| Compound | Symmetry | Case | Functional | Remark | Calculated energy gap [eV] | lab value |
|---|---|---|---|---|---|---|
| TaV5C3 | R3 | on the lattice of TaNb5C3 | DFT-HSE06 | - | 0.0 | - |
| CuSbS4 | C2/c | - | HSE06+D3(BJ) | - | 1.5 | - |
| NbWS₄ | Amm2 | - | HSE06+D3(BJ) | doubtful | 0.0 | - |
| L21 NbRu₂Al | - | uniaxial strain ∥ [001]: +1.6%, transverse dimensions constant | PBEsol+DMFT | - | 0.0 | - |
| InSbSe | Pm | - | HSE06+D3(BJ) | - | 1.4 | - |
| PbCd₅S₆ | R3 | - | DFT-PBEsol | - | 0.9 | - |
| HfCo₄Pt | F-43m | - | DFT-HSE06 | - | 0.0 | - |
| PdCoO₂ delafossite | - | under +2.4% shear between [11-20] and [0001] | DFT-HSE06 | - | 0.0 | unstrained PdCoO2 (R-3m): band gap = 0 eV (a metal, no gap) |
| TaNb₂TiN₄ | P3m1 | - | N12 | - | 0.0 | - |
| Hg₃PI₃ | Pm | - | DFT-HSE06 | - | 1.5 | - |
| Cu6MgAl | Fm-3m | on the lattice of Pt6MgAl | HISS+SOC | - | 0.0 | - |
| RbZnAs | P4/nmm | - | r2SCAN0 | - | 1.5 | - |